Calculations on rhombohedral Na$_{2}$TaBiO$_{6}$ (R3) ((0001) in-plane biaxial strain of +1.6%) with HSE06 yield a computed smallest direct gap of 2.880 eV. Calculations on rhombohedral ZnTe (zinc telluride) (R3m) with LDA yield a computed smallest direct gap of 1.493 eV. Experimentally, ZnTe (F-43m) has a band gap of 2.39 eV (2 K). Calculations on rock-salt strontia with HSE06@PBE yield a computed smallest direct gap of 5.092 eV. Experimentally, SrO (Fm-3m) has a smallest direct gap of 5.79 eV (NaCl type, single crystal, 2 K, direct gap at X point). Calculations on monoclinic BaAu$_{2}$SnS$_{2}$Se$_{2}$ (C2) with r²SCAN yield a computed smallest direct gap of 1.318 eV. Calculations on B2NP (Pmn21) (-1.5% uniaxial strain along [010]) with HLE17 yield a computed smallest direct gap of 1.793 eV. Calculations on rhombohedral Sr$_{4}$MgTe$_{5}$ (R$\bar{3}$m) with rev-vdW-DF2 yield a computed smallest direct gap of 2.077 eV. With M06, we obtain for tetragonal Na$_{2}$GeMoN$_{4}$ (I$\bar{4}$) (uniaxial [001] strain of -1.6%) a computed smallest direct gap of 3.995 eV. Calculations on tetragonal Ca$_{2}$AgInSe$_{4}$ (I$\bar{4}$2m) with M06-SX yield a computed smallest direct gap of 2.509 eV. With vdW-DF-cx, we obtain for wakefieldite (yttrium orthovanadate) ([001]–[100] shear strain: +4.5%) a computed smallest direct gap of 2.862 eV. As measured, unstrained YVO4 (zircon, I41/amd) has a band gap of 3.8 eV (single crystal, optical absorption and reflectance). Calculations on orthorhombic HfGeO$_{4}$ (hafnium germanate) (Cmmm) ((001) in-plane biaxial strain of +2%) with mBJ yield a computed smallest direct gap of 3.393 eV. With HSE06, we obtain for monoclinic Ca$_{3}$AlGa$_{2}$Si$_{2}$NbO$_{14}$ (C2) (+1% axial strain along [100] at fixed cross-section) a computed smallest direct gap of 5.510 eV. With DSH, we obtain for tetragonal barium peroxide (I4/mmm) ([001]–[110] shear strain: +1.5%) (remark: doubtful: differences from other cells or methods may come from unequal k-meshes, smearings or other settings) a computed smallest direct gap of 5.465 eV. Calculations on monoclinic In$_{2}$AlGaP$_{3}$As (Cm) (+1% equibiaxial strain in (010), other strain components zero) with SCAN yield a computed smallest direct gap of 1.153 eV. With DD-r2SCANH, we obtain for InGaAl3As5 (Imm2) a computed smallest direct gap of 2.008 eV. Calculations on scheelite-type lanthanum arsenate with HSE06 yield a computed smallest direct gap of 6.352 eV. Calculations on trigonal Pb$_{2}$SnSTe$_{2}$ (P3m1) ((0001) in-plane biaxial strain of +0.8%) with r²SCAN yield a computed smallest direct gap of 0.691 eV.